First-principles data

crystal	symmetry	system	theory	net magnetic moment [μB per atom]	experiment
gadolinium cobalt silicide GdCo₉Si₄	I4/mcm	-	PBE+U	0.14	saturation moment per atom = 0.3581 μB (polycrystal, 3 K, SQUID magnetometry)
rubidium cesium copper bromide RbCsCuBr₄	I4̄m2	-	HSE06 hybrid DFT	0.14	-
Co-Ni-Cu compound Co₂Ni₂Cu	R3̄m	biaxially strained by -1.5% in the (0001) plane	DFT (PBEsol)	0.87	-
LiFe2P2O8	Cm	-	PBE+U	0.00	-